Simulation summary

formula  space group  case  experimental value  theory  mean atomic volume [Å³ per atom]
monoclinic CuAgS₆  #12  -  -  r2SCAN+rVV10  20.9
CIF3  Cmc21  -  -  PBEsol+D3  18.6
MoPt2Se5Te  Cm  +0.75% uniaxial strain along [010]  -  r2SCAN+rVV10  23.3
triclinic C₆H₁₂O₆Re₂S₂  #2  -  volume 11.32 Å³/atom (173 K, diffraction)  LDA  10.2